DFT results

In experiments on Cd (P63/mmc) at ambient pressure, the volume is 21.59 Å³/atom (diffraction). r2SCAN predicts that hcp Cd [P63/mmc] (at 3 GPa) has a V/N of 20.9 Å³ per atom.

PET-MAD-S 1.6 (machine-learned potential) predicts that the Ti-W-In compound Ti3WIn2 [#123] has a V/N of 18.0 Å³ per atom.

r2SCAN predicts that LaScAu2O6 [P2/m] has a V/N of 14.4 Å³ per atom.

r2SCAN gives the La-Hg-Hf-Bi compound LaHgHfBi3 [#11] a V/N of 29.5 Å³ per atom.

PBEsol predicts that Rb2CN2 [C2/m] has a V/N of 20.1 Å³ per atom.

BEEF-vdW gives HgSnAsSb [#160] a V/N of 34.2 Å³ per atom.

In experiments on Cs2MgH4 (Pnma), the volume is 23.59 Å³/atom (diffraction). LDA predicts that cesium magnesium hydride (Cs2MgH4) [#139] has a V/N of 17.6 Å³ per atom.

LDA gives CaCu2SiS4 [I-42m] a V/N of 18.7 Å³ per atom.

As measured, unstrained PdSe2 (Pbca) has a volume of 21.20 Å³/atom (diffraction). LDA gives 1T-palladium diselenide (uniaxially strained by +1% along [0001]) a V/N of 18.8 Å³ per atom.

r2SCAN+D3(BJ) gives alpha-oxygen [#12] (at 1.5 GPa) a V/N of 14.7 Å³ per atom.

r2SCAN predicts that the Co-Pd-Pt compound Co2Pd5Pt [#139] has a V/N of 14.3 Å³ per atom.

PET-OMat-S (machine-learned potential) gives SrHOI [#186] (at 3 GPa) a V/N of 21.4 Å³ per atom.